Calculated properties

Crystal	Symmetry	System	expt.	Theory	Remark	Result
Rb2H2SeO2Cl4	Cmc21	neutral interstitial Li (Li_i), 44-atom supercell	-	GGA-PBEsol	-	calculated maximum bandgap in the neighbourhood of the Fermi energy 1.560 eV; calculated occupied-unoccupied gap 0.689 eV
zirconium copper gallium sulfide ZrCuGaS3	Cmcm	-	-	HSE	-	calculated maximum bandgap in the neighbourhood of the Fermi energy 1.243 eV; calculated occupied-unoccupied gap 1.243 eV
Cu2MgP2O8	P1	-	-	r2SCANh	doubtful	calculated maximum bandgap in the neighbourhood of the Fermi energy 2.732 eV
W2Se3Te	P-6m2	-	-	M11	-	calculated maximum bandgap in the neighbourhood of the Fermi energy 4.975 eV; calculated occupied-unoccupied gap 4.975 eV
bismuth gallium oxide BiGaO3	Pmc21	neutral O vacancy (V_O) (site 1 of 3), 30-atom supercell	-	DFT-LDA	-	calculated maximum bandgap in the neighbourhood of the Fermi energy 1.164 eV; calculated occupied-unoccupied gap 1.164 eV
Cd3SSe2	Cc	P substituting for S, 1 in 6	-	DD-PBE0	doubtful: the run may have ended in a false, metastable or unconverged electronic or spin state	calculated maximum bandgap in the neighbourhood of the Fermi energy 1.070 eV; calculated occupied-unoccupied gap 0.000 eV; total magnetization of the cell 0.500 Bohr magnetons; largest on-site spin moment 0.143 Bohr magnetons
MgCaSrPAs	Cmc21	-	-	GGA-PBEsol	-	calculated maximum bandgap in the neighbourhood of the Fermi energy 1.058 eV; calculated occupied-unoccupied gap 1.058 eV
calcium magnesium oxide CaMg3O4	Pmmm	-	-	MGGAC	-	calculated maximum bandgap in the neighbourhood of the Fermi energy 5.303 eV; calculated occupied-unoccupied gap 5.303 eV
Zn8S5Te3	Cm	neutral S vacancy (V_S) (site 4 of 5), 32-atom supercell	-	r²SCAN	-	calculated maximum bandgap in the neighbourhood of the Fermi energy 1.341 eV; calculated occupied-unoccupied gap 1.341 eV
wurtsalt ZnZrN2	P3m1	Si substituting for N (6-fold site), 1 in 18	-	HISS	-	calculated maximum bandgap in the neighbourhood of the Fermi energy 1.362 eV; calculated occupied-unoccupied gap 1.362 eV; total magnetization of the cell 1 Bohr magnetons; largest on-site spin moment 0.297 Bohr magnetons
strontium lanthanum silver selenide SrLaAgSe3	Cmcm	neutral interstitial H (H_i), 36-atom supercell	-	r2SCAN-L	-	calculated maximum bandgap in the neighbourhood of the Fermi energy 1.008 eV; calculated occupied-unoccupied gap 0.000 eV
Al6As5Sb	Pmm2	-	-	r2SCAN+rVV10	-	calculated maximum bandgap in the neighbourhood of the Fermi energy 1.111 eV; calculated occupied-unoccupied gap 1.111 eV
bismuth niobium oxide BiNbO4	P-1	substitutional Ce on the Nb site (Ce_Nb) (site 2 of 2), on 1 of 4 sublattice sites	undoped BiNbO4 (P-1): band gap 3.36 eV (powder, diffuse reflectance)	r²SCAN	-	calculated maximum bandgap in the neighbourhood of the Fermi energy 0.797 eV; calculated occupied-unoccupied gap 0.169 eV
cadmium mercury zinc telluride Cd3HgZn2Te6	P3m1	substitutional As on the Te site (As_Te) (site 6 of 6), x_As = 4.17%	-	HSE	doubtful: differences from other cells or methods may come from unequal k-meshes, smearings or other settings	calculated maximum bandgap in the neighbourhood of the Fermi energy 1.025 eV
chalcopyrite AlCuSe2	-	substitutional C on the Se site (C_Se), x_C = 12.5%	undoped AlCuSe2 (I-42d): band gap 2.6 eV	r²SCAN	-	calculated maximum bandgap in the neighbourhood of the Fermi energy 1.633 eV; calculated occupied-unoccupied gap 0.000 eV
copper zinc tin sulfide Cu2ZnSnS4	Pmn21	substitutional Pb on the Sn site (Pb_Sn), on 1 of 4 sublattice sites	-	r²SCAN	-	calculated maximum bandgap in the neighbourhood of the Fermi energy 0.755 eV; calculated occupied-unoccupied gap 0.000 eV